Simulation summary

- SnWS2TeSe (P3m1, no. 156), neutral tellurium antisite on the selenium site, 24-atom cell: r2SCAN near-Fermi-level density of states (DOS, window half-width ≈ 0.4 eV) 0.264 states/eV per atom
- FeMo3 (Fm-3m): PBEsol near-Fermi-level density of states (DOS, window half-width ≈ 0.4 eV) 0.937 states/eV per atom, DOS spin polarization near EF 26.63 %, largest local spin magnetic moment μ_spin 1.924 μB, alloy formation energy referenced to the Im-3m phases of molybdenum and iron 145.5 meV/atom
- ordered Si1.5Ge0.5C (I-4m2, no. 119): r2SCAN+rVV10 near-Fermi-level density of states (DOS, window half-width ≈ 0.4 eV) 0.151 states/eV per atom
- SnPbGe2 (Pmm2, no. 25), indium at the tin position, 25% In: PBEsol near-Fermi-level density of states (DOS, window half-width ≈ 0.4 eV) 0.240 states/eV per atom
- MgZn2-type ScFe2, manganese at the iron position (site 1 of 2), 12.5% Mn: WC near-Fermi-level density of states (DOS, window half-width ≈ 0.4 eV) 0.912 states/eV per atom, DOS spin polarization near EF 5.74 %, total spin moment ms of the cell 9.052 μB, largest local spin magnetic moment μ_spin 1.411 μB
- Zr5Al2C3 (C2/m, no. 12), tungsten at the zirconium position (site 3 of 3), 1 in 15: RPBE near-Fermi-level density of states (DOS, window half-width ≈ 0.4 eV) 0.337 states/eV per atom
- AlB2-type TaB2 (P6/mmm, no. 191), niobium at the tantalum position, 12.5% Nb: PW91 near-Fermi-level density of states (DOS, window half-width ≈ 0.4 eV) 0.315 states/eV per atom
- NaBi (P4/mmm, no. 123), titanium at the sodium position, 1 in 16: r2SCAN near-Fermi-level density of states (DOS, window half-width ≈ 0.4 eV) 0.336 states/eV per atom, DOS spin polarization near EF 14.35 %, total spin moment ms of the cell 1.511 μB, largest local spin magnetic moment μ_spin 1.514 μB
- Ti2NbMoAl12 (Pmmm, no. 47), neutral molybdenum antisite on the aluminum site (site 6 of 6), 32-atom cell: PBEsol near-Fermi-level density of states (DOS, window half-width ≈ 0.4 eV) 0.383 states/eV per atom
- Pt5Ga3 (Cmmm, no. 65), zinc at the gallium position (next to 2 Ga and 10 Pt), 1 in 12: vdW-DF-cx near-Fermi-level density of states (DOS, window half-width ≈ 0.4 eV) 0.282 states/eV per atom
- SrPt2 (Fd-3m): PBEsol near-Fermi-level density of states (DOS, window half-width ≈ 0.4 eV) 0.559 states/eV per atom
- zinc-blende Sn0.5Ge0.5, boron at the tin position, 1 in 16: optB88-vdW (remark: doubtful) near-Fermi-level density of states (DOS, window half-width ≈ 0.4 eV) 0.119 states/eV per atom
- Zr3Cu2Zn (Fd-3m), neutral Cu-on-Zr antisite, 24-atom cell: revTPSS near-Fermi-level density of states (DOS, window half-width ≈ 0.4 eV) 0.966 states/eV per atom
- Heusler Ni2MnSn (Fm-3m, no. 225), indium at the tin position, 25% In: WC near-Fermi-level density of states (DOS, window half-width ≈ 0.4 eV) 0.663 states/eV per atom, DOS spin polarization near EF -29.36 %, total spin moment ms of the cell 16.02 μB, largest local spin magnetic moment μ_spin 3.446 μB
- C54 TiSi2 (Fddd), Hf substituting for Ti, 25% Hf: MS2 near-Fermi-level density of states (DOS, window half-width ≈ 0.4 eV) 0.333 states/eV per atom
- W3MoTe8 (Pm), Bi substituting for Te (site 6 of 8), 6.25% Bi: rev-vdW-DF2 near-Fermi-level density of states (DOS, window half-width ≈ 0.4 eV) 0.348 states/eV per atom
- Au2CuSn3 (P63/mmc, no. 194), gallium at the gold position, 25% Ga: PBEsol (remark: doubtful) near-Fermi-level density of states (DOS, window half-width ≈ 0.4 eV) 0.400 states/eV per atom
- Hf4N3 (I4/mmm, no. 139): AM05 near-Fermi-level density of states (DOS, window half-width ≈ 0.4 eV) 0.444 states/eV per atom
- W: LDA near-Fermi-level density of states (DOS, window half-width ≈ 0.4 eV) 0.482 states/eV per atom, directionally averaged bare plasma frequency 8.148 eV, product of resistivity and electron mean free path, averaged over directions 7.479 10⁻¹⁶ Ω m²; vs measured: plasma energy 7 eV (infrared surface-wave interferometry); W (Im-3m): product of resistivity and mean free path 10.1 10⁻¹⁶ Ω m² (film, by Fuchs' model, Fuchs-Sondheimer fit of resistivity against thickness)
- WMoCSi (P3m1, no. 156), neutral silicon vacancy, 36-atom cell: PBEsol near-Fermi-level density of states (DOS, window half-width ≈ 0.4 eV) 0.499 states/eV per atom
- NbWS4 (P-6m2): PBE+D3(BJ) (remark: doubtful: the average over energy may be far from the value at the Fermi level itself, and can even change the other way) near-Fermi-level density of states (DOS, window half-width ≈ 0.4 eV) 0.360 states/eV per atom
- Ta2VC3 (C2/m, no. 12), lead at the tantalum position, 1 in 10: rev-vdW-DF2 near-Fermi-level density of states (DOS, window half-width ≈ 0.4 eV) 0.386 states/eV per atom
- TiPtSe4 (P-3m1, no. 164), arsenic at the selenium position (next to 3 Ti), 6.25% As: PBE+D3(BJ) near-Fermi-level density of states (DOS, window half-width ≈ 0.4 eV) 0.271 states/eV per atom
- 1T-PtSe2 (P-3m1, no. 164), neutral selenium antisite on the platinum site, under +1.5% of biaxial strain in the (0001) plane, 27-atom cell: PBE (remark: doubtful: the average over energy may be far from the value at the Fermi level itself, and can even change the other way) near-Fermi-level density of states (DOS, window half-width ≈ 0.4 eV) 0.344 states/eV per atom
- CrTaC2 (P-6, no. 174): LDA near-Fermi-level density of states (DOS, window half-width ≈ 0.4 eV) 0.447 states/eV per atom
- CoNiSi4 (R-3m, no. 166), tin at the silicon position (10-fold site), 1 in 16: LAK near-Fermi-level density of states (DOS, window half-width ≈ 0.4 eV) 0.168 states/eV per atom
- Ge2Si3C3Sn2 (P3m1, no. 156), nitrogen at the carbon position (site 1 of 3), 1 in 9: PBEsol near-Fermi-level density of states (DOS, window half-width ≈ 0.4 eV) 0.144 states/eV per atom
- α-TiAu: PBE near-Fermi-level density of states (DOS, window half-width ≈ 0.4 eV) 0.623 states/eV per atom
- Co2NiSi6 (Immm, no. 71), neutral silicon antisite on the cobalt site, 36-atom cell: PBE near-Fermi-level density of states (DOS, window half-width ≈ 0.4 eV) 0.256 states/eV per atom
- Ga4Al2N4SbP (Cm, no. 8): PBE (remark: doubtful) near-Fermi-level density of states (DOS, window half-width ≈ 0.4 eV) 0.120 states/eV per atom
- LiCdSn (P63/mmc, no. 194), zinc at the tin position, 25% Zn: LAK near-Fermi-level density of states (DOS, window half-width ≈ 0.4 eV) 0.204 states/eV per atom
- Pb2TiTaO6 (P4/mmm, no. 123): PBE near-Fermi-level density of states (DOS, window half-width ≈ 0.4 eV) 0.297 states/eV per atom